DFT results

In the lab, MgSc2Se4 (Fd-3m) shows an optical gap of 2.3 eV (a weak edge, below a stronger one near 2.8 eV, at 295 K, from a Tauc plot of absorption, on a powder). Within hybrid DFT (HSE06), MgSc2Se4 in Pmma is found to have a calculated minimum vertical gap between the valence and conduction bands of 1.47 eV.
Within hybrid DFT (HSE06), 2H-BaMnO₃ in No. 194 is found to have a calculated minimum vertical gap between the valence and conduction bands of 3.94 eV.
Ho₂Te₄O₁₁ in No. 15 was studied in hybrid DFT (HSE06) (remark: 4f levels left out), where its calculated minimum vertical gap between the valence and conduction bands equals 4.72 eV.
Within hybrid DFT (HSE06), Li₂₈Zr₁₇N₃₂ (lithium zirconium nitride) in No. 8 is found to have a calculated minimum vertical gap between the valence and conduction bands of 2.24 eV and a calculated band gap including spin-orbit coupling of 2.22 eV.
Within hybrid DFT (HSE06), orthorhombic RbClO₄ is found to have a calculated minimum vertical gap between the valence and conduction bands of 8.02 eV.
Within hybrid DFT (HSE06), TlGa₃As₄ (thallium gallium arsenide) in No. 121 is found to have a calculated minimum vertical gap between the valence and conduction bands of 0.51 eV and a calculated band gap including spin-orbit coupling of 0.37 eV.
Within hybrid DFT (HSE06), K₄NaCuO₃ (potassium sodium copper oxide) in No. 71 is found to have a calculated minimum vertical gap between the valence and conduction bands of 2.95 eV.
CaPa₂HfO₈ (calcium protactinium hafnium oxide) in No. 111 was studied in hybrid DFT (HSE06), where its calculated minimum vertical gap between the valence and conduction bands equals 4.71 eV.